Computed values

Crystal	Space group	Functional	Remark	E<sub>form</sub> [eV per atom]	expt.
MgBaC<sub>2</sub>N<sub>4</sub>	R-3m	LDA	doubtful: it includes the strain energy of another functional's geometry	-0.72	-
Al<sub>4</sub>NP<sub>2</sub>Sb	Ima2	GGA-PBEsol	-	-0.37	-
Al<sub>6</sub>Zn<sub>6</sub>ErY<sub>2</sub>	Fmmm	GGA-PBEsol	-	-0.42	-
InZnY<sub>2</sub>	Fm-3m	BEEF-vdW	-	-0.43	-
CuAu-ordered InCuS<sub>2</sub>	P-4m2	MS2	-	-0.48	InCuS2 (I-42d): formation enthalpy = -222 kJ/mol (give or take 0.034, from 902 to 1,110 K, by Knudsen-cell mass spectrometry)
Ruddlesden-Popper ZrBa<sub>2</sub>O<sub>4</sub>	-	SevenNet-l3i5 (machine-learned potential)	-	-3.05	-
Al<sub>5</sub>Co<sub>6</sub>Nb	Cmmm	SevenNet-l3i5 (machine-learned potential)	-	-0.56	-
CuGaBaS<sub>3</sub>	Cmcm	GGA-PBEsol	-	-1.00	-
NbHfSrLiO<sub>6</sub>	F-43m	GGA-PBEsol	-	-2.98	-
Hf<sub>2</sub>TaSe<sub>6</sub>	C2/m	r2SCAN+D3(BJ)	-	-1.30	-
C<sub>5</sub>H<sub>4</sub>N<sub>2</sub>Se<sub>2</sub>	P2<sub>1</sub>/m	PBEsol+D3(BJ)	doubtful: it includes the strain energy of another functional's geometry	0.13	-
Ni2CuSn2	P3m1	OFR2	-	-0.17	-
monoclinic TaBiBa<sub>2</sub>O<sub>6</sub>	-	GGA-PBEsol	-	-2.66	-
Pb3SSeTe	#44	PET-OMAD-S (machine-learned potential)	-	-0.46	-
ordered Mg<sub>0.6</sub>Hg<sub>0.2</sub>Zn<sub>0.2</sub>S	R3m	HSE06	-	-1.15	-
SrCu2O4	I41/a	r²SCAN	-	-1.48	-
NiRuPt<sub>2</sub>Si<sub>4</sub>	Pm	MACE-MPA-0 (machine-learned potential)	-	-0.64	-
SnCdP<sub>2</sub>	P-4m2	SevenNet-l3i5 (machine-learned potential)	-	-0.10	SnCdP2 (I-42d): formation enthalpy = -89.8 kJ/mol, or -0.233 eV/atom
Fe<sub>6</sub>Ba<sub>2</sub>KAs<sub>6</sub>	C2/m	GGA-PBE	-	-0.48	-
Ni<sub>2</sub>Mo<sub>5</sub>	C2/m	optB88-vdW	doubtful: it includes the strain energy of another functional's geometry	0.17	-
Rh<sub>2</sub>SrSi<sub>2</sub>	I4/mmm	AM05	doubtful: it includes the strain energy of another functional's geometry	-0.93	-
Mo<sub>3</sub>ZrSe<sub>2</sub>Te<sub>6</sub>	P3m1	N12	doubtful: it includes the strain energy of another functional's geometry	-0.52	-
BeMgSi<sub>2</sub>P<sub>4</sub>	I-4	GGA-PBEsol	-	-0.35	-
Ni<sub>4</sub>MgSb<sub>2</sub>	R-3m	r²SCAN	-	-0.11	-
La2ScTe	R-3m	GGA-PBEsol	-	-0.50	-
ordered Hf<sub>0.5</sub>Ti<sub>0.5</sub>Te<sub>2</sub>	P2/c	PET-OMat-S (machine-learned potential)	doubtful: it includes the strain energy of another functional's geometry	-0.75	-
O1-NiO<sub>2</sub>	P-3m1	rVV10	-	-0.87	-
TaHfSe<sub>4</sub>	C2/m	MS-PBEl	doubtful: it includes the strain energy of another functional's geometry	-0.98	-
AuFe<sub>2</sub>Zr<sub>3</sub>	P4/mmm	BLYP	doubtful: it includes the strain energy of another functional's geometry	-0.29	-
AgAuMn	I4mm	rMS-RPBEl	doubtful: it includes the strain energy of another functional's geometry	-0.16	-
Cu<sub>2</sub>Fe<sub>3</sub>	P-3m1	MACE-MPA-0 (machine-learned potential)	-	0.48	-
RuBiK<sub>2</sub>O<sub>6</sub>	Fm-3m	MACE-MPA-0 (machine-learned potential)	-	-1.28	-